Y₅Co₂Zn [I4/mcm] by r²SCAN -> DOS at the Fermi level 0.77 per eV per atom
Sr₂VO(AsO₄)₂ [Cc] by r2SCAN+U shifted to the HSE06 gap -> RI at 589 nm (19° from the c axis) 1.84, n_b(589 nm) 1.85, refractive index at 589 nm in a direction 50° from the a axis 1.93
PrCuSi [P63/mmc] by r²SCAN -> Cu–Si nearest-neighbor distance 2.41 Å, Pr–Cu nearest-neighbor distance 3.17 Å
Ba₂AuP₂ [C2/m] by r2SCAN+rVV10 -> optical dielectric constant (real part, 633 nm) 11, imaginary part of the dielectric function at 633 nm 11
NiHI₃ [P1̄] by r2SCAN+U+rVV10 -> hull distance 41 meV per atom, volumetric mass density 5.18 g/cm³, E_form (SOC) -0.115 eV/atom
ScVGe [I4/mmm] by r²SCAN -> heat of formation -0.7 eV/atom
LaRuGeN [P4/nmm] by r²SCAN -> EFG tensor eigenvalue V_zz for La -17.2 ×10²¹ V/m², η_Q(La) 0.00, abs(C_Q) for La 85.9 MHz, highest ν_NQR(La) 18.4 MHz, EFG tensor eigenvalue V_zz for Ru 8.09 ×10²¹ V/m², η_Q(Ru) 0.00
RbKAgCl₃ [P2₁/m] by r2SCAN+rVV10 -> conduction-band effective mass 0.77 mₑ
YZrRuIr [P4mm] by r²SCAN -> shear modulus μ 61.7 GPa, E-modulus 164 GPa, Poisson's ratio σ 0.33, volumetric mass density 10.5 g/cm³, bulk modulus −V(∂P/∂V) 158 GPa, A^U 0.03
LiLaSiO4 [P21/c] by r²SCAN -> m_e*[010] 0.83 mₑ, electron effective mass at 9° from the normal to the ab plane 0.87 mₑ, m_e* at 9° from a 1.1 mₑ
Ni₃S₄ [C2/m] by r²SCAN -> mean atomic volume 15 Å3/atom; vs lab value: Ni3S4 (Fd-3m): volume 15.10 Å³/atom (diffraction)
Ca₂Cu₄Ga₃Sn [P4̄m2] by r²SCAN -> unscreened Drude plasma energy 5.40 eV, lowest principal unscreened plasma frequency 2.46 eV, lowest plasmon energy 13.12 eV, negative of the ratio of the real to the imaginary part of the permittivity at 633 nm 0.98, absorptance averaged over the solar spectrum in the opaque limit 30 %, visible light transmittance of a 10 nm film 32 %